First-principles data

Ti₂CGe MAX phase, at 12 gigapascals by vdW-DF-cx -> density of states within about 0.2 eV of the Fermi energy 0.354 states/eV per atom
lithium calcium germanate (space group I4̄2m, tetragonal) by PET-OMat-S (machine-learned potential) -> atomic volume 11 Å3/atom [observed: volume = 10.89 Å³/atom (diffraction)]
β-trilithium antimonide, under biaxial strain of +0.8% in the (001) plane by HSE06@PBE -> computed Eg (direct) 2.989 eV [observed: Li3Sb (Fm-3m): smallest direct gap = 3.1 eV (film, optical)]
Y₂InN₃ (space group P3̄m1, trigonal), in the unit cell of Sc₂InN₃ by r2SCAN0 -> computed band gap 3.1 eV
wurtzite aluminium nitride (space group P6₃mc, hexagonal), at 2 gigapascals by PBEsol -> atomic volume 10 Å3/atom [observed: AlN (P63mc) at ambient pressure: volume = 10.43 Å³/atom (diffraction)]
platinum (space group Fm3̄m, cubic), at 10 gigapascals by PBEsol -> C44 98.39 GPa, isotropic Poisson ratio (VRH) 0.391, polycrystalline longitudinal sound velocity 4.499 km s⁻¹, transverse acoustic velocity vT in polycrystalline form 1.905 km s⁻¹, Debye temperature derived from elastic moduli 262.6 K [observed: Pt (Fm-3m) at ambient pressure: C44 = 73.4 GPa (single crystal, 300 K, inelastic X-ray scattering), Poisson's ratio = 0.38 (polycrystal, 295 K), longitudinal speed of sound = 3.96 km/s (polycrystal, 293 K), Debye temperature = 240 K (calorimetric, low-temperature limit); Pt (cubic, Fm-3m) at ambient pressure: transverse speed of sound = 1.747 km/s (0 K)]
wurtzite germanium carbide (space group P6₃mc, hexagonal), at 1.5 gigapascals by GFN1-xTB (tight binding) -> electron band mass 0.36 mₑ
Nb₂AlC MAX phase, at 2 gigapascals by PBEsol -> phonon resistivity ρph perpendicular to c at T = 300 K 11.37 μΩ-cm, e-ph resistivity at 300 K (I ∥ c) 55.31 μΩ-cm, λe-ph 0.348, conduction-electron mean free path at 300 K 9.277 nm [observed: Nb2AlC (211 MAX phase, P63/mmc) at ambient pressure: resistivity = 39 μΩ cm (300 K); Nb2AlC (P63/mmc) at ambient pressure: resistivity = 39 μΩ cm (295 K)]
defect chalcopyrite HgGa2Te4 (space group I-4) by PBEsol -> electron band mass 0.08 mₑ
rhombohedral perovskite lanthanum aluminum oxide, at 9 gigapascals by r2SCAN -> unit-cell edge length a 5.289 Å, lattice parameter c 12.93 Å, ρ 6.802 g/cm³, average nearest-neighbor distance ⟨dNN⟩ 2.004 Å, shortest Al–neighbor distance in the first coordination shell 1.872 Å, maximum first-shell Al–neighbour separation r_max 1.872 Å [observed: LaAlO3 (pseudocubic perovskite, R-3c) at ambient pressure: density = 6.51 g/cm³ (single crystal, 298 K); LaAlO3 (pseudocubic, R-3c) at ambient pressure: a = 3.792 Å (298 K, pseudocubic cell)]
HfNiGe (space group F4̄3m, cubic), under biaxial strain of -1.2% in the (001) plane by PBE -> computed Eg (direct) 1.220 eV
AlB₂P₂As (space group I4̄m2, tetragonal) by GW (G₀W₀@PBE) -> computed band gap 1.2 eV
Ca₃SbCl₃ (space group Pm3̄m, cubic) by SCAN -> harmonic average of the effective mass of holes over crystal directions 0.394 mₑ
Mg3HgSe4 (space group P-43m) by mBJ -> computed Eg (direct) 2.377 eV
cubic zirconium monocarbide by BLYP -> atomic volume 14 Å3/atom [observed: volume = 12.98 Å³/atom (298 K, diffraction)]
Al₃BN₂P₂ (space group P4̄m2, tetragonal), +2.4% strain along [001], no Poisson relaxation by MACE-MPA-0+D3(BJ) (machine-learned potential) -> ΔE vs. the undeformed cell 4.639 meV/atom, uniaxial stress (tension positive) 4.885 GPa
K₂AgP (space group Cmcm, orthorhombic) by PBEsol0 -> computed band gap 2.3 eV
Zr₂VCN₂ (space group P3m1, trigonal), in the unit cell of Ti₂VCN₂ by PBEsol -> ρλ figure of merit for c-axis transport 9.577 10⁻¹⁶ Ω m²
CdZnS₂ (space group P4̄m2, tetragonal), at 0.5 gigapascals by HSE06@PBE -> computed Eg (direct) 2.541 eV
La₂C (space group R3̄m, rhombohedral) by r2SCAN -> computed band gap 0.0 eV
calcium subnitride (space group R3̄m, rhombohedral) by PET-OMAD-S (machine-learned potential) -> lowest optical-branch frequency at the BZ center (negative for an imaginary mode) 178.5 1/cm
Si₂CSn (space group Fmm2, orthorhombic) by rev-vdW-DF2 -> atomic volume 19 Å3/atom
chalcopyrite lithium aluminum ditelluride by PBEsol -> ρ 4.064 g/cm³, average nearest-neighbor distance ⟨dNN⟩ 2.653 Å, unit-cell edge length a 6.341 Å, lattice parameter c 11.75 Å, mean nearest-neighbour (NN) distance of aluminum for a coordination number of 4 2.624 Å [observed: a = 6.351, c = 11.691 Å]
RbNa₂ (space group P3̄m1, trigonal) by MACE-MPA-0 (machine-learned potential) -> heat of formation 0.0 eV atom⁻¹